Simulation summary

r2SCAN run on orthorhombic Ga2Al4S9 (Cmc21, orthorhombic) finished: elastic shear modulus = 15 GPa, elastic modulus = 36 GPa
r2SCAN run on Zr5C4O (R-3m) finished: elastic shear modulus = 154 GPa, elastic modulus = 374 GPa
r2SCAN run on rhombohedral LaScTe2 (R-3m, rhombohedral) finished: elastic shear modulus = 25 GPa, elastic modulus = 67 GPa
r2SCAN run on monoclinic Ca3HfSi2O9 (P21/c, monoclinic) finished: elastic shear modulus = 59 GPa, elastic modulus = 151 GPa
r2SCAN run on monoclinic Ge4Si5O18 (C2/c, monoclinic) finished: elastic shear modulus = 30 GPa, elastic modulus = 66 GPa
r2SCAN run on B1 magnesium selenide finished: elastic shear modulus = 47 GPa, elastic modulus = 113 GPa
r2SCAN+rVV10 run on SnSe (R-3m) finished: elastic shear modulus = 17 GPa, elastic modulus = 42 GPa; vs expt.: SnSe (Pnma): shear modulus 9.7 GPa (ultrasonic pulse echo); SnSe (α, Pnma): Young's modulus 39 GPa
r2SCAN+rVV10 run on orthorhombic La2Ac4O6Te3 (Fmmm, orthorhombic) finished: elastic shear modulus = 36 GPa, elastic modulus = 93 GPa
r2SCAN run on orthorhombic ordered Cd0.5Zn0.5Sb2 (P212121, orthorhombic) finished: elastic shear modulus = 20 GPa, elastic modulus = 52 GPa
r2SCAN run on triclinic Ga4OSe5 (P1, triclinic) finished: elastic shear modulus = 21 GPa, elastic modulus = 52 GPa
r2SCAN+U run on orthorhombic chromium difluoride (Pbcn, orthorhombic) finished: elastic shear modulus = 20 GPa, elastic modulus = 54 GPa
r2SCAN run on hexagonal Al3BS6 (P63, hexagonal) finished: elastic shear modulus = 12 GPa, elastic modulus = 33 GPa
PBEsol run on rhombohedral TiNb2MoB4C2 (R3m, rhombohedral) finished: elastic shear modulus = 182 GPa, elastic modulus = 455 GPa
r2SCAN run on rhombohedral In7SnO12 (R-3, rhombohedral) finished: elastic shear modulus = 59 GPa, elastic modulus = 157 GPa
r2SCAN run on YMgSi (P63/mmc) finished: elastic shear modulus = 46 GPa, elastic modulus = 112 GPa
r2SCAN run on MoTc4Si3 (Cmcm) finished: elastic shear modulus = 131 GPa, elastic modulus = 340 GPa
r2SCAN run on hexagonal Be4SeO7 (P63mc, hexagonal) finished: elastic shear modulus = 136 GPa, elastic modulus = 334 GPa
r2SCAN+rVV10 run on monoclinic Ca2(O2)Cl2 (C2/m, monoclinic) finished: elastic shear modulus = 15 GPa, elastic modulus = 37 GPa
r2SCAN+rVV10 run on orthorhombic InNbO2F2 (Pca21, orthorhombic) finished: elastic shear modulus = 24 GPa, elastic modulus = 57 GPa
r2SCAN run on tetragonal ScRu2Si2 (I4/mmm, tetragonal) finished: elastic shear modulus = 72 GPa, elastic modulus = 190 GPa
r2SCAN run on hexagonal Ta5N6 (P63/mcm, hexagonal) finished: elastic shear modulus = 181 GPa, elastic modulus = 453 GPa
r2SCAN+rVV10 run on cubic IrTe3 (Im-3, cubic) finished: elastic shear modulus = 4 GPa, elastic modulus = 11 GPa
r2SCAN run on orthorhombic gadolinium(III) oxide (Pnma, orthorhombic) finished: elastic shear modulus = 35 GPa, elastic modulus = 97 GPa; vs expt.: Gd2O3 (C2/m): Young's modulus 157 GPa (powder, sonic resonance); Gd2O3 (monoclinic, C2/m): shear modulus 58 GPa (polycrystal, 293 K, zero porosity, read from graph)
r2SCAN run on Ti4SiC3 (R-3m) finished: elastic shear modulus = 162 GPa, elastic modulus = 385 GPa
r2SCAN run on monoclinic Ca3La7Ce3N13 (Cm, monoclinic) finished: elastic shear modulus = 56 GPa, elastic modulus = 145 GPa
r2SCAN run on orthorhombic Zr3NiO (Cmcm, orthorhombic) finished: elastic shear modulus = 76 GPa, elastic modulus = 196 GPa
r2SCAN run on tetragonal K4Zn2Sn12Ge9 (P42/mmc, tetragonal) finished: elastic shear modulus = 26 GPa, elastic modulus = 65 GPa
r2SCAN run on triclinic Cu4B4TeSe7 (P1, triclinic) finished: elastic shear modulus = 54 GPa, elastic modulus = 135 GPa
r2SCAN run on Sc2Ti5O13 (C2/c) finished: elastic shear modulus = 84 GPa, elastic modulus = 220 GPa
r2SCAN+rVV10 run on cubic Li8Cu3ZnGe4 (P-43m, cubic) finished: elastic shear modulus = 48 GPa, elastic modulus = 115 GPa
r2SCAN run on orthorhombic KCaHF2 (Pnma, orthorhombic) finished: elastic shear modulus = 21 GPa, elastic modulus = 54 GPa
r2SCAN+rVV10 run on rhombohedral Sr2PrY2As4Br (R-3m, rhombohedral) finished: elastic shear modulus = 37 GPa, elastic modulus = 91 GPa